First-principles data

* Ru2TaSn in Fm-3m, cubic: DFT (PBEsol) volume 15.8 Å³ per atom
* CoPd3Si4 in Pm: PET-MAD-S 1.6 (machine-learned potential) volume 13.9 Å³ per atom
* 2H-tungsten(IV) selenide in P6_3/mmc, hexagonal: PBE+D3(BJ) volume 19.8 Å³ per atom [experiment: volume 20.26 Å³/atom (diffraction)]
* Bi2RuCoO6 in P4/mmm, tetragonal: SevenNet-0 (machine-learned potential) volume 12.2 Å³ per atom